DFT results

Formula	Space group	Case	experimental value	Theory	Remark	Computed band-gap energy [eV]
Ge2Bi2Te5	Cm, no. 8	-	-	revPBE	-	0.21
LuAlO3	Imma, no. 74	-	-	PBEsol	-	4.47
HfPtSi2	Pmc21	-	-	PBEsol	-	0.00
PbZnTe2	P-6m2, no. 187	at 1 gigapascals	-	HSE06@PBE	-	0.36
Hf2ZrTaO8	Amm2	-4.5% uniaxial strain along [010]	-	PBEsol	-	0.00
Mg2ZnO3	P-6m2, no. 187	+2.4% strain along [1-100], no Poisson relaxation	-	HSE06@PBE	-	3.42
Ni2TlSe2	I4/mmm, no. 139	-	band gap = 0 eV (metallic, no gap)	PBE	-	0.00
double perovskite Cs2AgAsCl6	-	-	-	PBEsol	-	1.20
AlN	P-6m2, no. 187	-	AlN (phase not stated): band gap = 6.2 eV (extrapolated to 0 K, Varshni fit)	PBEsol+D3(BJ)	doubtful: the gap is so narrow that the bands may be crossed or inverted	0.04
CoS	P6_3/mmc, no. 194	at 2 gigapascals	-	HSE06	-	0.00
Ga5AlN6	P3m1, no. 156	-	-	r²SCAN+rVV10	-	2.55
WMo2ReSe8	-	two-dimensional crystal	-	PBE	-	0.00
YSc6GaN8	Pmm2, no. 25	-	-	HSE06	-	1.21
K2AgSbI6	Fm-3m, no. 225	at 2 gigapascals	-	HSE06@PBE	-	0.67
TaNbO5	Pm, no. 6	at 4 gigapascals	-	HSE06@PBE	-	4.02
NbTiN	Pmn2_1, no. 31	-	-	r²SCAN	-	0.00
SrZrO3	P6_3/mmc, no. 194	-	-	HSE06	-	4.94
Sr2ZrRuO6	P4/mmm, no. 123	at 4 gigapascals	-	RPBE	-	0.00
AgInPCl	P3m1, no. 156	ε_biax = +3% in the (10-10) plane	-	PBE	-	0.55
Si2P2O	Cmc2_1, no. 36	-	-	PBE	-	1.48
ordered Si0.5Ge2.5N4	Pm, no. 6	uniaxial strain ε = -1% along [010]	-	LDA	-	2.62
HfPtS4	P2/m, no. 10	-	-	HSE06@PBE	-	1.30
Pt2CuIn	P4/mmm, no. 123	-	-	TPSS	-	0.00
HfO2	P4_2/nmc, no. 137	uniaxial strain ε = -1.6% along [100]	unstrained HfO2 (amorphous): band gap = 5.7 eV (electron energy loss spectroscopy)	GW (G0W0 from PBE)	-	6.10